Computed values

| Formula | Space group | Case | experimental value | Theory | Result |
|---|---|---|---|---|---|
| tetragonal BaTiO3 | P4mm | - | smallest direct gap = 3.05 eV (298 K, optical absorption) | GW (G0W0 from PBE) | theoretical minimum direct band gap 3.739 eV |
| monoclinic CdSnO₂ | #11 | at 2 GPa | - | DFT-r2SCAN | unit-cell edge length a 5.055 Å; b-axis lattice constant 3.461 Å; c 7.724 Å; density 6.574 g/cc; mean distance to the closest neighbouring atom 2.109 Å; min. O–1NN distance 2.039 Å |
| orthorhombic GaAlO₃ | #31 | under biaxial strain of +0.5% in the (001) plane | - | DFT-PBEsol | longest center-to-vertex distance in the Al coordination polyhedron 1.808 Å; perpendicular strain ε_⊥ along the (001) normal 0.034 % |
| tetragonal NaAg₂AsS₄ | #121 | - | - | SevenNet-l3i5 (machine-learned potential) | V/N 24 Å3/atom |
| skutterudite CoAs₃ | #204 | - | volume = 17.20 Å³/atom (diffraction) | DFT-r2SCAN | V/N 17 Å3/atom |
| FePtCo | Imm2 | - | - | PBE+rVV10L | magnetic moment per atom 1.6 Bohr magnetons per atom |
| trigonal SnMoS₄ | #156 | at 8 GPa | - | rev-vdW-DF2 | unit-cell edge length a 3.382 Å; c 10.82 Å; density 5.314 g/cc; mean distance to the closest neighbouring atom 2.466 Å; min. Sn–1NN distance 2.498 Å; longest center-to-vertex distance in the Sn coordination polyhedron 2.505 Å |
| Sc2InAlN4 | Cm | - | - | PET-OMat-S (machine-learned potential) | lowest ω_opt(Γ) (< 0 if imaginary) 144.9 1/cm |